r2SCAN+rVV10 predicts that CaO has a highest phonon at Γ with LO-TO splitting of 573 cm⁻¹ and a LO phonon at Γ of 573 cm⁻¹. Experiment gives CaO (Fm-3m) a zone-centre LO phonon of 575 cm⁻¹ (cubic, infrared reflectance).
revTPSS predicts that NiTa2O6 (space group P42/mnm) (remark: in its own antiferromagnetic order) has a net moment of 0.0 μB per atom.
OFR2 gives B2 RuGa a volume of 13 Å³ per atom. Experimentally, it has a volume of 13.64 Å³/atom (diffraction).
revPBE+D3 gives cubic BaSnO3 (space group Pm-3m) a volume of 14 Å³ per atom. Experimentally, it has a volume of 13.87 Å³/atom (diffraction).
r2SCANh predicts that Ru₂TiSi (space group #225) has an energy of formation of -1.1 eV per atom.
BLYP predicts that Ni (space group Fm-3m) has a volume of 11 Å³ per atom. When it is measured, the volume is 10.94 Å³/atom (293 K, diffraction).
revPBE+D3 gives Bi₂MnTe₄ (space group #166) (remark: D3 may have made this false) an elastic constant C33 of 61.0 GPa, an elastic constant C44 of 37.7 GPa and an elastic constant C66 of 27.6 GPa.
revPBE+D3 predicts that chalcopyrite CdGeAs2 (space group I-42d) has an elastic constant C33 of 76.1 GPa, an elastic constant C44 of 37.8 GPa and an elastic constant C66 of 35.5 GPa. Experiment gives CdGeAs2 (I-42d) a C33 of 86.6 GPa (single crystal), a C44 of 42.1 GPa (tetragonal, single crystal, 298 K) and a C66 of 40.8 GPa (tetragonal, single crystal, 298 K).
r2SCAN-L predicts that SrB₆ (space group #221) has a volume of 10 Å³ per atom.
revPBE+D3 predicts that HfAu (space group #129) has an energy of formation of -0.5 eV per atom.
vdW-DF3-opt2 predicts that hexagonal CrH has an isotropic shear modulus of 162 GPa, an isotropic Young's modulus of 403 GPa, an isotropic Poisson's ratio of 0.240, an elastic constant C11 of 446 GPa, an elastic constant C12 of 175 GPa and an elastic constant C13 of 151 GPa.
rVV10 gives YCrO₄ (space group #141) a spin moment of Cr of 0.74 μB.
BEEF-vdW gives A15 V₃Ga a spin moment of V of 0.22 μB.
MS2 gives Rb₂AgVS₄ (space group #70) an energy of formation of -1.0 eV per atom.
B3LYP gives Co2SiO4 (space group Pnma) a Debye temperature of 518 K. Measurements on it find a Debye temperature of 548 K (single crystal, from elastic constants, mean sound speed from measured single-crystal elastic constants).
PBE predicts that AlB2-type MnB₂ has a lattice constant c of 2.947 Å. In the lab, it shows a = 3.009, c = 3.039 Å.